First-principles data

In experiments on MnNi (P4/mmm), the volume is 11.89 Å³/atom (diffraction).
Q: What does vdW-DF-cx give for MnNi intermetallic (#123)?
A: The cell volume per atom is 11.2 Å³/atom.

Q: What does PBEsol give for LaCoGe3 (lanthanum cobalt germanide) (#107)?
A: The E_form is -0.69 eV atom⁻¹.

Q: What does r2SCAN+rVV10 give for Na2CdGe2Se6 (#9)?
A: The E_form is -0.71 eV atom⁻¹.

Experiment gives CoS2 (Pa-3) a saturation moment per atom of 0.3033 μB (pyrite, single crystal, magnetometry).
Task: estimate the B3LYP result for CoS2 (Pa-3).
Answer: net magnetic moment μ 0.33 Bohr magnetons per atom

Experimentally, La3LuSe6 (Pnnm) has a band gap of 1.26 eV (powder, diffuse reflectance).
Task: estimate the G₀W₀@r2SCAN result for La3LuSe6 (Pnnm) (on the r2SCAN+rVV10 structure).
Answer: theoretical smallest valence-to-conduction band separation at the same k-point 1.39 eV

Q: What does HSE06 give for YB6 (yttrium boride) (#221)?
A: The cell volume per atom is 9.7 Å³/atom.

In experiments on MgH2 (P42/mnm), the volume is 10.27 Å³/atom (diffraction).
Task: estimate the rev-vdW-DF2 result for tetragonal MgH2.
Answer: cell volume per atom 10.2 Å³/atom

Q: What does r2SCAN give for kesterite Cu2ZnGeS4 (I-4)?
A: The cell volume per atom is 18.6 Å³/atom.

Task: estimate the HSE06 result for hexagonal YInO3 (#185) (remark: of the electrons alone, at long wavelengths).
Answer: index of refraction (n) 1.95 and double refraction 0.0268

Measurements on Nd2CuO4 (I4/mmm) find a = 3.949, c = 12.187 Å (293 K, diffraction).
Q: What does r2SCAN+U give for T′-Nd2CuO4 (I4/mmm)?
A: The lattice constant a is 3.957 angstrom and the c-axis lattice parameter is 12.247 angstrom.

Experiment gives TmTe (Fm-3m) a volume of 31.95 Å³/atom (diffraction).
Task: estimate the PBEsol result for NaCl-type TmTe (4f electrons not frozen in the core).
Answer: cell volume per atom 29.1 Å³/atom

Task: estimate the vdW-DF3-opt2 result for ZnSO4·7H2O (P212121).
Answer: bulk modulus K 29 GPa

Task: estimate the PBE result for monazite NdPO4 (remark: 4f levels left out).
Answer: theoretical smallest valence-to-conduction band separation at the same k-point 5.72 eV

Task: estimate the revPBE+D3 result for tetragonal BiOBr (P4/nmm) (remark: the highest of several in any direction).
Answer: ν_LO(Γ) 504 cm^-1

Measurements on MgBr2 (P-3m1) find a = 3.81, c = 6.26 Å (CdI2 type).
Q: What does r2SCAN give for MgBr2 (magnesium bromide) (#164)?
A: The c-axis lattice parameter is 6.537 angstrom.

In the lab, KCoF3 (Pm-3m) shows a volume of 13.49 Å³/atom (diffraction).
Task: estimate the rVV10 result for perovskite KCoF3 (#221).
Answer: cell volume per atom 13.7 Å³/atom

In experiments on Mg2Pb (Fm-3m), the Debye temperature is 244 K.
Task: estimate the vdW-DF2 result for antifluorite Mg2Pb.
Answer: longitudinal wave velocity v_l 3.15 km/s, shear sound velocity 1.83 km/s and Θ_D 195 K

Task: estimate the r2SCANh result for α-GaTe (remark: the highest polar mode's).
Answer: frequency of the q = 0 transverse optical mode 278 cm^-1

Task: estimate the RPA result for B11 ZrAg (r2SCAN-optimized structure).
Answer: cohesive energy 4.46 eV atom⁻¹

When CsSnI3 (Pnma) is measured, a = 10.35, b = 4.763, c = 17.684 Å (300 K, X-ray diffraction, on the paper's own axes).
Task: estimate the B3LYP result for CsSnI3 (cesium tin iodide) (#62) (remark: it relaxed far from the starting structure).
Answer: lattice constant a 9.109 angstrom, lattice parameter b 12.701 angstrom and c-axis lattice parameter 8.845 angstrom

Task: estimate the r2SCAN+D3, Reuss's bound, as under hydrostatic pressure result for Cs2W3O9(TeO3) (#173).
Answer: bulk modulus K 50 GPa

Measurements on V2O3 (R-3c) find a bulk modulus of 173.5 GPa.
Task: estimate the HSE06 result for corundum-type V2O3.
Answer: bulk modulus K 227 GPa

Task: estimate the r2SCAN0 result for RbPSe6 (#29) (after r2SCAN+rVV10 structural relaxation).
Answer: theoretical VBM–CBM gap 3.50 eV

Experiment gives Zn2In2S5 (R3m) a band gap of 2.62 eV (IIIa, 300 K, direct, E perpendicular to c, reflection).
Task: estimate the HISS result for Zn2In2S5 (zinc indium sulfide) (#160) (after r2SCAN+rVV10 structural relaxation).
Answer: theoretical smallest valence-to-conduction band separation at the same k-point 1.19 eV

Q: What does r2SCAN+D4 give for EuRu4Sb12 (Im-3)?
A: The cell volume per atom is 23.7 Å³/atom.

Measurements on GdFeO3 (Pnma) find a volume of 11.50 Å³/atom (diffraction).
Q: What does optB86b-vdW give for orthorhombic GdFeO3?
A: The cell volume per atom is 11.4 Å³/atom.

When K2Zn(CN)4 (Fd-3m) is measured, a = 12.565 Å (spinel).
Q: What does PBEsol give for spinel-type K2Zn(CN)4?
A: The lattice constant a is 12.466 angstrom.

In the lab, AlSb (F-43m) shows a shear modulus of 32.5 GPa (isotropic average), a Young's modulus of 83 GPa (polycrystal, 298 K), a Poisson's ratio of 0.268 (isotropic average of measured elastic constants), a C11 of 89.39 GPa (sphalerite, 300 K, ultrasonic wave propagation) and a C12 of 43.4 GPa.
Task: estimate the r2SCAN+D3 result for AlSb (aluminum antimonide).
Answer: orientation-averaged shear modulus G 32.8 GPa, polycrystalline elastic modulus E 82.7 GPa, effective isotropic Poisson ratio 0.261, c11 88.0 GPa, c12 42.4 GPa and c13 42.4 GPa

Q: What does r2SCAN0 give for CsCu2I3 (cesium copper iodide) (#63)?
A: The E_form is -0.92 eV atom⁻¹.

Q: What does HSE06+D3 give for CaZn2P2 (calcium zinc phosphide) (#164)?
A: The theoretical VBM–CBM gap is 1.49 eV.

Task: estimate the SCAN result for inverse spinel MgIn2S4 (#74).
Answer: bulk modulus K 77 GPa

In the lab, Co3O4 (Fd-3m) shows a formation enthalpy of -878.6 kJ/mol (cubic, 298 K).
Task: estimate the BLYP result for Co3O4 (Fd-3m).
Answer: E_form -1.16 eV atom⁻¹